DFT results

kesterite copper zinc germanium sulfide (on the r2SCAN structure) was studied in r²SCANh, where its computed band-gap energy equals 1.71 eV. Measurements on it find a band gap of 2.11 eV (10 K, optical transmission).
diopside (calcium magnesium metasilicate) (space group C2/c, monoclinic) was studied in r²SCAN0, where its heat of formation equals -3.25 eV per atom. Experimentally, it has a formation enthalpy of -3.3172 eV/atom (diopside, 298 K).
Th7Rh3 (space group P63mc) was studied in PBE, where its average volume per atom equals 27.4 Å³ per atom. Measurements on it find a volume of 27.40 Å³/atom (diffraction).
rhodium silicide (Rh2Si) (space group Pnma, orthorhombic) was studied in HSE06, where its average volume per atom equals 12.9 Å³ per atom.
Within PBE+D3, orthorhombic tin monoselenide (space group Pnma, orthorhombic) is found to have an orientation-averaged shear modulus G of 22.2 GPa, a polycrystalline Young's modulus E of 55.0 GPa, a Poisson's ratio of a randomly oriented polycrystal of 0.237, an elastic stiffness constant C11 of 72.2 GPa, an elastic stiffness constant C12 of 12.6 GPa and an elastic stiffness constant C13 of 16.2 GPa. Measurements on SnSe (Pnma) find a shear modulus of 16 GPa (α), a Young's modulus of 39 GPa (α) and a Poisson's ratio of 0.22 (α).
cubic silicon pyrophosphate (space group Pa-3, cubic) was studied in LDA, where its maximum phonon frequency at Γ with the non-analytical term correction equals 1355 cm-1.
Within r²SCAN+rVV10, CsCuZrS3 (space group Cmcm) is found to have a cohesive energy of 4.88 eV per atom.
Within PBEsol, at 300 K with vibrations, on the crystal relaxed again in that, NaCl-type lanthanum monotelluride is found to have an average volume per atom of 33.0 Å³ per atom. In the lab, it shows a volume of 32.91 Å³/atom (diffraction).
orthorhombic SnAg8Se6 was studied in B3LYP (remark: it relaxed far from the starting structure), where its heat of formation equals -0.26 eV per atom. Experimentally, SnAg8Se6 (Pmn21) has a formation enthalpy of -320.4 kJ/mol (298 K, EMF).
Within rVV10, cryolite (sodium aluminum fluoride) is found to have a computed band-gap energy of 6.60 eV.
Within r²SCAN+D4, Cs2In2(Te4O10)(TeO3)2 (space group P-1) is found to have an average volume per atom of 18.0 Å³ per atom. In the lab, Cs2In2(Te4O10)(TeO3)2 (P-1) shows a volume of 17.95 Å³/atom (298 K, diffraction).
C40 chromium disilicide was studied in optB88-vdW, where its heat of formation equals -0.19 eV per atom. In the lab, it shows a formation enthalpy of -19.14 kcal/mol (298 K).
FeTe2O5Br (space group P21/c, monoclinic) was studied in r²SCANh, where its computed E_g (direct) equals 2.62 eV.
Within rVV10, molybdenum antimonide (space group Im-3m, cubic) is found to have a longitudinal sound velocity of 4.50 km s⁻¹, a v_T of 2.44 km s⁻¹ and a Debye temperature θ_D of 283 K. When it is measured, the Debye temperature is 283 K (polycrystal, calorimetric, relaxation calorimetry).
Ru2VSi (space group Fm-3m) was studied in LAK, where its spin moment of vanadium equals 0.99 Bohr magnetons.
KAsSe2 (space group Cc, monoclinic) was studied in HSE06, where its average volume per atom equals 33.5 Å³ per atom. Experimentally, KAsSe2 (P1) has a volume of 30.79 Å³/atom (diffraction).
Within revPBE, orthorhombic aluminum tungstate (remark: without LO-TO splitting) is found to have a maximum zone-center phonon frequency (no LO-TO splitting) of 1008 cm-1.
α-niobium dioxide (space group I41/a, tetragonal) was studied in PBEsol, where its a-axis length equals 13.629 Å and its c equals 5.993 Å. Experimentally, NbO2 (I41/a) has a = 13.71, c = 5.985 Å (tetragonal, superstructure cell of rutile type).
Within PBE0, zirconium tin sulfide (ZrSnS3) (space group Pnma, orthorhombic) is found to have a computed band-gap energy of 2.39 eV. When ZrSnS3 (Pnma) is measured, the band gap is 1.21 eV (powder, optical measurement).
calcium metavanadate (space group C2/m, monoclinic) was studied in HSEsol (remark: of the electrons alone, at long wavelengths), where its refractive index n equals 1.84 and its birefringence equals 0.171.
thallium(I) telluride (space group C2/c, monoclinic) was studied in r²SCAN+rVV10, where its average volume per atom equals 33.1 Å³ per atom. When it is measured, the volume is 32.68 Å³/atom (293 K, diffraction).
NaB3O5 (space group P21/c) was studied in SCAN, where its heat of formation equals -2.58 eV per atom. When it is measured, the formation enthalpy is -2299.1 kJ/mol (monoclinic, 298 K).
Within B3LYP, ZnNa2Ge2Se6 (space group I4/mcm, tetragonal) is found to have an average volume per atom of 29.1 Å³ per atom. When it is measured, the volume is 25.62 Å³/atom (293 K, diffraction).
Within SCAN, Lu5Si3 (space group P63/mcm) is found to have an a-axis length of 8.149 Å and a c of 6.086 Å. In experiments on it, a = 8.21, c = 6.14 Å (Mn5Si3 type).
Within optB88-vdW, KBO2 (space group R-3c) is found to have a computed band-gap energy of 4.32 eV.
Within r²SCAN, 2MC-Sb5O7I is found to have a cohesive energy of 3.88 eV per atom.
Within r²SCAN+D3, manganese phosphorus trisulfide (space group C2/m, monoclinic) (remark: D3 may have made this false) is found to have an a-axis length of 6.019 Å, a lattice parameter b of 10.431 Å, a c of 6.749 Å and a unit cell parameter beta of 107.10 deg. In experiments on it, a = 6.083, b = 10.534, c = 6.801 Å (powder XRD refinement, on the paper's own axes).
tin(IV) fluoride (space group I4/mmm, tetragonal) was studied in HSE06, where its computed E_g (direct) equals 6.01 eV.
Within HSE06, half-Heusler titanium nickel tin is found to have a computed E_g (direct) of 1.60 eV.
Mn2Mo3O8 (space group P63mc) was studied in BLYP, where its a-axis length equals 5.896 Å and its c equals 10.341 Å. Experimentally, it has a = 5.8, c = 10.242 Å (293 K, diffraction).
Sn2Na3ClF6 (space group R-3c, rhombohedral) was studied in vdW-DF2, where its a-axis length equals 5.815 Å and its c equals 45.385 Å. In the lab, it shows a = 5.741, c = 43.503 Å (296 K, X-ray diffraction).
Within DD-r²SCANH, empressite (AgTe) (on the r2SCAN structure) is found to have a computed E_g (direct) of 0.77 eV. Measurements on it find a band gap of 0.73 eV (orthorhombic).